Computed values

| Compound | Space group | Functional | Bulk modulus [GPa] | expt. |
|---|---|---|---|---|
| trigonal Ag3STe | P-3, trigonal | r²SCAN+rVV10 | 68 | - |
| tetragonal Ag3AlMg | P4/mmm, tetragonal | r²SCAN | 91 | - |
| orthorhombic InLa2Sb | Cmcm, orthorhombic | r²SCAN | 50 | - |
| monoclinic BaHgPb | C2/m, monoclinic | r²SCAN+rVV10 | 37 | - |
| RuOs | P-6m2 | r²SCAN | 386 | - |
| trigonal LaO6SbSn | P312, trigonal | r²SCAN | 140 | - |
| Li4Bi2O5 | P-1 | r²SCAN | 56 | - |
| orthorhombic Co2Ga | Pnma, orthorhombic | r²SCAN | 163 | - |
| triclinic Cd15Hg8S8Se16Tc | P1, triclinic | r²SCAN+rVV10 | 56 | - |
| CaSc2Te4 | C2/m | r²SCAN+rVV10 | 39 | - |
| orthorhombic AgRh2Zn3 | Cmmm, orthorhombic | r²SCAN+rVV10 | 171 | - |
| Mo2GaC MAX phase | P63/mmc | DFT-LDA | 219 | - |
| orthorhombic PdPt2Si | Pnma, orthorhombic | r²SCAN | 207 | - |
| tetragonal FeMn2 | I4/mmm, tetragonal | r²SCAN | 98 | - |
| cubic Ga7Pt8SbSn8 | F-43m, cubic | r²SCAN | 118 | - |
| tetragonal GeTi3 | P42/n, tetragonal | r²SCAN | 127 | - |
| triclinic O33Pb27Ti2W | P1, triclinic | r²SCAN+rVV10 | 42 | - |
| hexagonal CoSnZr | P-62m, hexagonal | r²SCAN | 141 | - |
| hexagonal Mn10Sb3Si3 | P-62m, hexagonal | r²SCAN | 94 | - |
| orthorhombic Ca2Pd2Sb | Fdd2, orthorhombic | r²SCAN | 65 | - |
| olivine lithium nickel phosphate | - | r²SCAN+rVV10 | 116 | bulk modulus 94 GPa (powder, synchrotron XRD in a diamond anvil cell to 39.7 GPa) |
| Pb3As2 | R-3m | r²SCAN+rVV10 | 41 | - |
| monoclinic LiNi4O5 | C2/m, monoclinic | r²SCAN | 188 | - |
| monoclinic Hf4N6Y | C2/m, monoclinic | r²SCAN | 207 | - |
| tetragonal CuHf4Ru | P4/mmm, tetragonal | r²SCAN | 141 | - |
| trigonal BeNi15Si24 | P3m1, trigonal | r²SCAN | 166 | - |
| orthorhombic CdSb2Zn | P212121, orthorhombic | r²SCAN | 48 | - |
| triclinic AgO48Si23 | P1, triclinic | r²SCAN | 32 | - |
| rhombohedral H2Mg4NiO6 | R-3m, rhombohedral | r²SCAN+U+rVV10 | 115 | - |
| trigonal IrPt2 | P-3m1, trigonal | r²SCAN | 305 | - |
| hexagonal N2PbY3 | P63/mmc, hexagonal | r²SCAN | 112 | - |
| monoclinic F5MgSb | P21/c, monoclinic | r²SCAN+rVV10 | 50 | - |